orthorhombic MgZn₄SeTe₄ (Imm2, #44), [001] axis strained uniaxially by +2.4% by DFT (r2SCAN) -> lowest optical phonon at the zone centre (negative if imaginary) 38.58 cm⁻¹, mean electronic relative permittivity 6.961, long-wavelength refractive index (mean over directions) 2.638
orthorhombic MoCo₂ (Cmcm, #63), 20 GPa by DFT-PBEsol -> lowest optical phonon at the zone centre (negative if imaginary) 140.7 cm⁻¹
CdZn2HgSeTe3 (Cm) by hybrid DFT (HSE06) -> lowest optical phonon at the zone centre (negative if imaginary) 27.39 cm⁻¹
rhombohedral CdBeZn₂S₄ (R3m, #160) by PET-OMat-S (machine-learned potential) -> lowest optical phonon at the zone centre (negative if imaginary) 42.70 cm⁻¹, mean lattice thermal conductivity at 300 K 5.589 W/(m K), lattice thermal conductivity across the c axis at 300 K 6.459 W/(m K), lattice thermal conductivity along the c axis at 300 K 3.850 W/(m K), mean lattice thermal conductivity at 300 K with a single isotope of each element 5.795 W/(m K)
ScBr3 (Pm-3m) by DFT (r2SCAN) -> lowest optical phonon at the zone centre (negative if imaginary) 48.40 cm⁻¹, mean electronic relative permittivity 3.940, long-wavelength refractive index (mean over directions) 1.985, birefringence (extraordinary less ordinary index) 0.000
Ta2O5 (C2/m), at 3 GPa by DFT-PBEsol -> lowest optical phonon at the zone centre (negative if imaginary) -104.5 cm⁻¹, mean electronic relative permittivity 5.438, long-wavelength refractive index (mean over directions) 2.332 [measured: Ta2O5 (phase not stated) at ambient pressure: electronic permittivity = 4.84 (refractive index squared), refractive index = 2.27 (at 488 nm)]
hexagonal Sc₃Pt₂Sn₃ (P6̄2m, #189) by DFT-PBEsol -> lowest optical phonon at the zone centre (negative if imaginary) 79.51 cm⁻¹
MgAuZn2Se4 (I-42m), -1.2% biaxial strain in the (001) plane by DFT-PBEsol -> lowest optical phonon at the zone centre (negative if imaginary) 36.01 cm⁻¹
cubic TiGe (P2₁3, #198), using the CrGe cell parameters by MACE-MPA-0 (machine-learned potential) -> lowest optical phonon at the zone centre (negative if imaginary) 113.4 cm⁻¹
AlP (P42/mnm) by DFT (r2SCAN) -> lowest optical phonon at the zone centre (negative if imaginary) 50.63 cm⁻¹, mean lattice thermal conductivity at 300 K 53.37 W/(m K), lattice thermal conductivity across the c axis at 300 K 45.72 W/(m K), lattice thermal conductivity along the c axis at 300 K 68.67 W/(m K), mean lattice thermal conductivity at 300 K with a single isotope of each element 53.37 W/(m K) [measured: AlP (F-43m): thermal conductivity = 0.9 W/(cm K) (300 K); AlP (zincblende, F-43m): thermal conductivity = 0.9 W/(cm K)]
rhombohedral Na₂SrPbCl₆ (R3, #146), using the Na₂SrPbBr₆ cell parameters by DFT (r2SCAN) -> lowest optical phonon at the zone centre (negative if imaginary) 53.35 cm⁻¹, mean electronic relative permittivity 2.627, long-wavelength refractive index (mean over directions) 1.621, birefringence (extraordinary less ordinary index) 0.003
tetragonal SrNbNiAs₂ (I4̄m2, #119) by DFT (r2SCAN) -> lowest optical phonon at the zone centre (negative if imaginary) 75.00 cm⁻¹
hexagonal Ti₂NbAl₃ (P6̄m2, #187) by DFT-PBEsol -> lowest optical phonon at the zone centre (negative if imaginary) 89.70 cm⁻¹, resistivity from phonons at 300 K (in the basal plane) 43.69 μΩ cm, resistivity from phonons at 300 K (along c) 192.4 μΩ cm, electron-phonon coupling constant λ 0.983, electrons' mean free path at 300 K 1.906 nm
trigonal MgZn₃Se₂Te₂ (P3m1, #156) by PBEsol+U+D3(BJ)+SOC -> lowest optical phonon at the zone centre (negative if imaginary) 24.59 cm⁻¹
rhombohedral PbSn (R3̄m, #166) by DFT (r2SCAN) -> lowest optical phonon at the zone centre (negative if imaginary) 20.55 cm⁻¹
trigonal RbZnAlBr₆ (P312, #149) by PET-OMAD-S (machine-learned potential) -> lowest optical phonon at the zone centre (negative if imaginary) 46.17 cm⁻¹
tetragonal AgGa₅Te₈ (P4̄2m, #111) by PET-OMat-S (machine-learned potential) -> lowest optical phonon at the zone centre (negative if imaginary) 32.77 cm⁻¹, mean lattice thermal conductivity at 300 K 1.905 W/(m K), lattice thermal conductivity across the c axis at 300 K 2.328 W/(m K), lattice thermal conductivity along the c axis at 300 K 1.060 W/(m K), mean lattice thermal conductivity at 300 K with a single isotope of each element 1.924 W/(m K) [measured: AgGa5Te8 (I41/a): thermal conductivity = 0.54 W/(m K) (polycrystal, 295 K, laser flash)]
tetragonal YLa₂Ga₃ (P4/mmm, #123) by hybrid DFT (HSE06) -> lowest optical phonon at the zone centre (negative if imaginary) 69.40 cm⁻¹
tetragonal Ba₂GeO₄ (I4/mmm, #139) by DFT (r2SCAN) -> lowest optical phonon at the zone centre (negative if imaginary) 104.2 cm⁻¹, mean lattice thermal conductivity at 300 K 5.270 W/(m K), lattice thermal conductivity across the c axis at 300 K 6.061 W/(m K), mean lattice thermal conductivity at 300 K with a single isotope of each element 5.286 W/(m K)
rhombohedral CaAgSeCl (R3̄m, #166) by HSE06+D3 -> lowest optical phonon at the zone centre (negative if imaginary) 46.30 cm⁻¹
trigonal Cd₃Hg₂Zn₃S₈ (P3m1, #156), -1% (0001) biaxial strain by PET-MAD-S 1.6+D3(BJ) (machine-learned potential) -> lowest optical phonon at the zone centre (negative if imaginary) 14.19 cm⁻¹
MgHg4Se2Te3 (R3m), on the lattice of CdHg4Se2Te3 by DFT-PBEsol -> lowest optical phonon at the zone centre (negative if imaginary) 15.39 cm⁻¹
orthorhombic BaAgZn₂Ga (Imm2, #44), 2 GPa by DFT (r2SCAN) -> lowest optical phonon at the zone centre (negative if imaginary) 41.97 cm⁻¹
cubic CaCu₄In (F4̄3m, #216), [001] axis strained uniaxially by -1.5% by PET-OMat-S (machine-learned potential) -> lowest optical phonon at the zone centre (negative if imaginary) 98.63 cm⁻¹
trigonal Mg₂SeTe (P3m1, #156), +2.25% shear deformation between [0001] and [11̄00] by DFT (r2SCAN) -> lowest optical phonon at the zone centre (negative if imaginary) 50.79 cm⁻¹, mean lattice thermal conductivity at 300 K 12.34 W/(m K), lattice thermal conductivity across the c axis at 300 K 13.18 W/(m K), lattice thermal conductivity along the c axis at 300 K 10.66 W/(m K), mean lattice thermal conductivity at 300 K with a single isotope of each element 13.07 W/(m K)
tetragonal CaVPt₂Sn (I4̄m2, #119) by PET-OMat-S (machine-learned potential) -> lowest optical phonon at the zone centre (negative if imaginary) 73.48 cm⁻¹
trigonal Li₂H₆PtO₆ (P3̄, #147) by HSE06+D3 -> lowest optical phonon at the zone centre (negative if imaginary) 159.8 cm⁻¹
rhombohedral La₂SnTe (R3̄m, #166) by hybrid DFT (HSE06) -> lowest optical phonon at the zone centre (negative if imaginary) 91.99 cm⁻¹
cubic Ba₂CrSbO₆ (Fm3̄m, #225) by DFT (r2SCAN) -> lowest optical phonon at the zone centre (negative if imaginary) 133.2 cm⁻¹
CsRhSe2 (R-3m) by DFT-PBEsol -> lowest optical phonon at the zone centre (negative if imaginary) 62.64 cm⁻¹
monoclinic Y₂TeSeF₂ (C2/m, #12), +1% (010) biaxial strain by DFT (r2SCAN) -> lowest optical phonon at the zone centre (negative if imaginary) 36.99 cm⁻¹
tetragonal In₂AsN (P4/mmm, #123), 2 GPa by PET-OMat-S (machine-learned potential) -> lowest optical phonon at the zone centre (negative if imaginary) -184.1 cm⁻¹